First-principles data

DFT (PBEsol) run on chromium(III) selenide (P3̄1c) finished: mean atomic volume = 19.3 Å³/atom [experiment: Cr2Se3 (R-3): volume = 19.49 Å³/atom (diffraction)]
DFT-LDA run on TlInSe (C2/m), +0.5% biaxial strain in the (001) plane finished: mean atomic volume = 27.9 Å³/atom
HSE06 hybrid DFT run on TaPd₈ (I4/mmm) finished: mean atomic volume = 15.0 Å³/atom
DFT (PBEsol) run on MgIn₂Se₂S₂ (C2) finished: mean atomic volume = 26.2 Å³/atom
EAM (force field) run on Ti₃W₂ (R3̄m) finished: mean atomic volume = 17.0 Å³/atom
MACE-MPA-0 (machine-learned potential) run on NbMo₄ (C2/m) finished: mean atomic volume = 16.1 Å³/atom
DFT (PBEsol) run on URh₂Si₂ (I4/mmm) finished: mean atomic volume = 15.7 Å³/atom [experiment: volume = 16.08 Å³/atom (diffraction)]
r2SCAN meta-GGA run on Mg₂Cd₂S₂SeTe (Amm2) finished: mean atomic volume = 27.2 Å³/atom
r²SCAN+rVV10 run on V₄Ni₃ (P6/mmm) finished: mean atomic volume = 11.8 Å³/atom
mBEEF run on GePb₈C₃ (P3m1) finished: mean atomic volume = 27.2 Å³/atom
PET-OMat-S (machine-learned potential) run on NiPtCuAl₃ (Pmm2) finished: mean atomic volume = 16.3 Å³/atom
rev-vdW-DF2 run on WMoAs₂Br₂ (P3m1), +1% biaxial strain in the (0001) plane finished: mean atomic volume = 20.7 Å³/atom
SevenNet-0 (machine-learned potential) run on CrIn (Fd3̄m) finished: mean atomic volume = 18.3 Å³/atom
rev-vdW-DF2 run on chromium hexafluoride (R3̄), at 6 GPa finished: mean atomic volume = 10.5 Å³/atom
DFT (PBEsol) run on Ga₂TaSbO₈ (Cmmm) finished: mean atomic volume = 10.9 Å³/atom
DFT (PBEsol) run on AsTaO₄ (P4̄m2) finished: mean atomic volume = 10.8 Å³/atom
SevenNet-0 (machine-learned potential) run on La₂NiAs (Pnma) finished: mean atomic volume = 25.1 Å³/atom
DFT (PBEsol) run on Ag₂CdSiS₂Se₂ (C2) finished: mean atomic volume = 23.1 Å³/atom
DFT (PBEsol) run on yttrium orthoaluminate (R3̄c) finished: mean atomic volume = 10.0 Å³/atom [experiment: YAlO3 (P63/mmc): volume = 12.34 Å³/atom (diffraction)]
SevenNet-l3i5 (machine-learned potential) run on SrPd6Bi (Cmmm) finished: mean atomic volume = 18.3 Å³/atom
HSE06 hybrid DFT run on SrAu₂GeS₂Se₂ (P1) finished: mean atomic volume = 28.1 Å³/atom
DFT (PBEsol) run on W₅Al₂C₃ (R3̄m), at 5 GPa finished: mean atomic volume = 12.4 Å³/atom
HSE06 hybrid DFT run on Ag₂SrCaMg₂Si₂N₆ (C2) finished: mean atomic volume = 12.8 Å³/atom
HISS run on YScTi₂V₂Ir₄ (C222) finished: mean atomic volume = 17.8 Å³/atom
r2SCAN meta-GGA run on Al6BAs7 (R3m) finished: mean atomic volume = 21.6 Å³/atom
DFT (PBEsol) run on rock-salt CdTe (Fm-3m), +0.8% uniaxial strain along [001] finished: mean atomic volume = 26.9 Å³/atom [experiment: unstrained CdTe (F-43m): volume = 34.01 Å³/atom (diffraction)]
vdW-DF-cx run on Sn3S5Te (P31m) finished: mean atomic volume = 24.8 Å³/atom
DFT (PBEsol) run on La₃Cu₂O₇ (I4/mmm) finished: mean atomic volume = 12.3 Å³/atom
EAM (force field) run on Pt₆AgAu (P4/mmm), -3% biaxial strain in the (001) plane finished: mean atomic volume = 15.1 Å³/atom
DFT (PBEsol) run on CaTl₂As₂ (P6₃/mmc) finished: mean atomic volume = 27.8 Å³/atom
rev-vdW-DF2 run on W3VS7Te (P3m1), spins alternating (10-10) planes finished: mean atomic volume = 18.6 Å³/atom
MACE-MPA-0 (machine-learned potential) run on V₄Pd₄AgAu₃ (C2) finished: mean atomic volume = 15.5 Å³/atom